When Pb2SrCl6 (space group I4/mmm) is calculated with PET-OMAD-S (machine-learned potential), the atomic volume is 32 A^3/atom.
When Cs2S3 (space group Cmc21, no. 36) is calculated with r2SCAN, the atomic volume is 35 A^3/atom. Measurements on it find a volume of 34.21 Å³/atom (diffraction).